crystal; symmetry; functional; result; measured
copper sulphate; Pnma; PBE0; E_f -1.21 eV/atom; formation enthalpy = -184.7 kcal/mol (291 K)
Sb2O3; Fd-3m; LAK; calculated direct gap E_g^dir 3.90 eV; Sb2O3 (Pccn): band gap = 3.32 eV (powder, UV-Vis diffuse reflectance)